First-principles data

PBEsol run on rhombohedral ScTlSe2 (space group R-3m, no. 166) finished: volume per atom = 25 A^3/atom
HSE06 run on PtPd2Zn6 (space group C2/m), -1.5% biaxial strain in the (001) plane finished: volume per atom = 14 A^3/atom
r2SCAN run on CrIr3 (space group Cmcm) finished: volume per atom = 13 A^3/atom
vdW-DF-cx run on trigonal Ca6SO2I6 (space group P-31m, no. 162) finished: volume per atom = 28 A^3/atom
PET-OMat-S (machine-learned potential) run on tetragonal Fe4Pt5Ni (space group P4/mmm, no. 123), at a pressure of 1.5 GPa finished: volume per atom = 14 A^3/atom
SevenNet-l3i5+D3(BJ) (machine-learned potential) run on 3R-WS2 (space group R3m, no. 160), under uniaxial strain of +1.5% in the [1-100] direction finished: volume per atom = 17 A^3/atom [measured: unstrained WS2 (R3m): volume = 17.74 Å³/atom (diffraction)]
PBEsol run on In2Al4As3P3 (space group P3m1), +1.5% biaxial strain in the (0001) plane finished: volume per atom = 24 A^3/atom
r2SCAN run on Mo2Al3 (space group I4/mmm) finished: volume per atom = 15 A^3/atom
r2SCAN run on tetragonal Zr4Ti4CdAg3 (space group I4mm, no. 107) finished: volume per atom = 19 A^3/atom
HSE06 run on rhombohedral Rb2CaSe2O8 (space group R-3m, no. 166) finished: volume per atom = 16 A^3/atom
SevenNet-0 (machine-learned potential) run on rhombohedral CdAl2O4 (space group R3m, no. 160) finished: volume per atom = 11 A^3/atom
PBEsol run on ZnLa2PbO6 (space group R-3) finished: volume per atom = 14 A^3/atom
MACE-MPA-0 (machine-learned potential) run on orthorhombic SrAg2Pd (space group Cmcm, no. 63) finished: volume per atom = 23 A^3/atom
SevenNet-0 (machine-learned potential) run on monoclinic Ag7Bi3 (space group C2/m, no. 12) finished: volume per atom = 22 A^3/atom
PET-OMAD-S (machine-learned potential) run on orthorhombic LuSe2 (space group Pma2, no. 28) finished: volume per atom = 22 A^3/atom
r2SCAN run on monoclinic Sc2Pb3Ge (space group Pm, no. 6) finished: volume per atom = 24 A^3/atom
BEEF-vdW run on tetragonal KMnOSe (space group P4/nmm, no. 129) (remark: not the ground state) finished: volume per atom = 23 A^3/atom
PET-OMat-S (machine-learned potential) run on orthorhombic CaPd5AlGa (space group Cmcm, no. 63) finished: volume per atom = 16 A^3/atom
r2SCAN run on orthorhombic TaSi (space group Cmmm, no. 65) finished: volume per atom = 16 A^3/atom
r2SCAN run on rhombohedral Ba2CoB2O6 (space group R-3m, no. 166) finished: volume per atom = 12 A^3/atom
PET-OMAD-S (machine-learned potential) run on orthorhombic GeSn3TeSe3 (space group Amm2, no. 38) finished: volume per atom = 26 A^3/atom
PBEsol run on HfTi3N2 (space group P4mm), +1.5% uniaxial strain along [001] finished: volume per atom = 13 A^3/atom
rev-vdW-DF2 run on rhombohedral Sr3Bi2S6 (space group R-3m, no. 166) finished: volume per atom = 27 A^3/atom
PBEsol run on HfPd2Al (space group P63/mmc) finished: volume per atom = 17 A^3/atom